Computed values

* rutile GeO2 (space group P42/mnm), Cl substituting for O, 1 in 16: r2SCAN meta-GGA lattice constant a 4.548 Å, lattice constant c 2.947 Å, mean distance from the doped site to its 3 nearest neighbours 2.275 Å, change in volume per atom 8.610 %
* Mo2S3Se (space group P-3m1): PBE+D3(BJ) lattice constant a 3.179 Å, lattice constant c 24.48 Å
* 8H-SZn, substitutional antimony on the sulfur site (Sb_S) (site 4 of 4), 12.5% Sb substitution: DFT (PBE) lattice constant a 3.861 Å, lattice constant c 26.06 Å, mean distance from the doped site to its 4 nearest neighbours 2.647 Å, change in volume per atom 4.163 %
* ordered In₀.₅Al₀.₅P₀.₅As₀.₅ (space group Pm): r2SCAN meta-GGA lattice constant a 7.086 Å, lattice constant b 4.085 Å, lattice constant c 10.02 Å
* ordered CdS₀.₆Se₀.₄ (space group I4̄m2), substitutional silver on the cadmium site (Ag_Cd) (next to 2 S and 2 Se), 10% Ag substitution: r2SCAN meta-GGA lattice constant a 4.182 Å, lattice constant c 30.32 Å, mean distance from the doped site to its 4 nearest neighbours 2.566 Å, change in volume per atom -0.996 %
* rutile TiO2 (space group P42/mnm), N substituting for O, 1 in 16: r2SCAN meta-GGA lattice constant a 4.609 Å, lattice constant c 2.964 Å, mean distance from the doped site to its 3 nearest neighbours 2.014 Å, change in volume per atom 0.891 %
* Ge3Si (space group P3m1), Mn substituting for Si, 1 in 9: DFT (PBE) lattice constant a 4.008 Å, lattice constant c 6.616 Å, mean distance from the doped site to its 4 nearest neighbours 2.454 Å, change in volume per atom 0.170 %
* InAlP2 (space group P3m1), Si substituting for P (next to 1 Al and 3 In), 1 in 18: DFT (PBEsol) lattice constant a 3.993 Å, lattice constant c 6.629 Å, mean distance from the doped site to its 4 nearest neighbours 2.493 Å, change in volume per atom 0.367 %
* H₄Mg₃O₅ (space group P3̄m1): r2SCAN+D3(BJ) lattice constant a 3.062 Å, lattice constant c 11.83 Å
* ordered Pt₂Si₀.₅Ge₀.₅ (space group Cmmm): DFT (PBE) lattice constant a 5.638 Å, lattice constant b 6.186 Å, lattice constant c 5.656 Å
* Te-I: PBE+D3(BJ) lattice constant a 4.312 Å, lattice constant c 5.978 Å; vs measured: a = 4.457, c = 5.926 Å (hexagonal A8)
* Os₂Sc (space group P6₃/mmc), substitutional titanium on the scandium site (Ti_Sc), 1 in every 12 substituted: r2SCAN meta-GGA lattice constant a 5.163 Å, lattice constant c 8.545 Å, mean distance from the doped site to its 16 nearest neighbours 3.053 Å, change in volume per atom -0.457 %
* La₅LuO₉ (space group Cm): DFT (PBEsol) lattice constant a 13.72 Å, lattice constant b 3.866 Å, lattice constant c 8.934 Å, β of the conventional cell 102.6 °
* LiNbO3-type O₃SnZn (space group R3c), substitutional gold on the zinc site (Au_Zn), 1 in every 8 substituted: DFT (PBEsol) lattice constant a 5.324 Å, lattice constant c 14.07 Å, mean distance from the doped site to its 3 nearest neighbours 2.182 Å, change in volume per atom 1.745 %
* Ba3HfZr2O9 (space group P4/mmm), K substituting for Ba (site 1 of 2), 1 in 6: DFT (PBE) lattice constant a 4.219 Å, lattice constant c 12.68 Å, mean distance from the doped site to its 12 nearest neighbours 3.026 Å, change in volume per atom -0.191 %
* PtTe (space group R-3m), Ga substituting for Pt, 1 in 14: DFT (PBEsol) lattice constant a 3.972 Å, lattice constant c 19.77 Å, mean distance from the doped site to its 6 nearest neighbours 2.703 Å, change in volume per atom 0.067 %
* Ga₂Ni₃Sb₂ (space group C2/m): DFT (PBE) lattice constant a 12.28 Å, lattice constant b 3.826 Å, lattice constant c 5.698 Å, density 7.676 g/cm³, mean distance to the nearest neighbour 2.442 Å, β of the conventional cell 115.3 °
* Ag, substitutional iron (Fe_Ag), 12.5% Fe substitution: DFT (PBE) lattice constant a 4.110 Å, mean distance from the doped site to its 12 nearest neighbours 2.907 Å, change in volume per atom -2.658 %
* Y2ScGaN4 (space group R3m), Cd substituting for Ga, 1 in 4: DFT (PBEsol) lattice constant a 3.316 Å, lattice constant c 31.49 Å, mean distance from the doped site to its 6 nearest neighbours 2.347 Å, change in volume per atom 1.921 %
* In3Al2P2As3 (space group Cm): r2SCAN meta-GGA lattice constant a 13.70 Å, lattice constant b 4.138 Å, lattice constant c 10.11 Å, β of the conventional cell 119.3 °
* α-Ga₄GeO₈: DFT (PBE) lattice constant a 12.42 Å, lattice constant b 3.047 Å, lattice constant c 9.526 Å; vs measured: a = 12.169, b = 3.005, c = 9.414 Å (diffraction, on the paper's own axes)
* dyscrasite (Ag₃Sb) (space group Pmm2), substitutional magnesium on the silver site (Mg_Ag) (site 3 of 3), 16.7% Mg substitution: r2SCAN meta-GGA lattice constant a 3.206 Å, lattice constant b 4.698 Å, lattice constant c 5.312 Å, mean distance from the doped site to its 12 nearest neighbours 3.032 Å, change in volume per atom 1.427 %
* AlN₆Sc₅ (space group C2/m): DFT (PBE) lattice constant a 16.33 Å, lattice constant b 3.148 Å, lattice constant c 5.468 Å, β of the conventional cell 109.2 °
* HfSTe (space group P3m1): PBE+D3(BJ) lattice constant a 3.738 Å, lattice constant c 6.242 Å
* ordered Ga₀.₅Al₀.₅P₀.₅Sb₀.₅ (space group P3m1), substitutional mercury on the aluminum site (Hg_Al), 11.1% Hg substitution: DFT (PBEsol) lattice constant a 4.072 Å, lattice constant c 6.852 Å, mean distance from the doped site to its 4 nearest neighbours 2.654 Å, change in volume per atom 0.349 %
* MnS (space group Fm3̄m): DFT-LDA lattice constant a 4.782 Å
* InSbTe₃ (space group C2/m): PBE+D3(BJ) lattice constant a 19.89 Å, lattice constant b 4.287 Å, lattice constant c 7.298 Å, density 6.674 g/cm³, mean distance to the nearest neighbour 2.975 Å, β of the conventional cell 97.90 °
* AlGa₂In₃N₆ (space group Cm), substitutional carbon on the nitrogen site (C_N) (site 6 of 6), 5.56% C substitution: DFT (PBEsol) lattice constant a 12.28 Å, lattice constant b 3.346 Å, lattice constant c 8.010 Å, mean distance from the doped site to its 4 nearest neighbours 2.070 Å, change in volume per atom 0.528 %
* HfMoN₂ (space group P3m1), substitutional tungsten on the hafnium site (W_Hf), 1 in every 9 substituted: DFT (PBEsol) lattice constant a 2.964 Å, lattice constant c 5.502 Å, mean distance from the doped site to its 6 nearest neighbours 2.171 Å, change in volume per atom -0.693 %
* Ge₂Rh₂Y (space group I4/mmm), substitutional silicon on the germanium site (Si_Ge), 10% Si substitution: r2SCAN meta-GGA lattice constant a 4.102 Å, lattice constant c 10.27 Å, mean distance from the doped site to its 5 nearest neighbours 2.387 Å, change in volume per atom -0.673 %
* PdSn4 (space group Ccce): DFT (PBEsol) lattice constant a 6.429 Å, lattice constant b 11.44 Å, lattice constant c 6.410 Å, density 8.193 g/cm³, mean distance to the nearest neighbour 2.779 Å, shortest distance between two atoms 2.779 Å; vs measured: a = 6.441 Å (298 K, Bond X-ray diffractometry, on the paper's own axes)
* ordered Zr₀.₅Ti₀.₅PCl, substitutional gallium on the titanium site (Ga_Ti) in a sheet, 1 in every 6 substituted: r2SCAN meta-GGA lattice constant a 3.617 Å, lattice constant b 6.296 Å, height between the outermost atoms 3.468 Å, mean distance from the doped site to its 6 nearest neighbours 2.996 Å, change in area per atom 1.376 %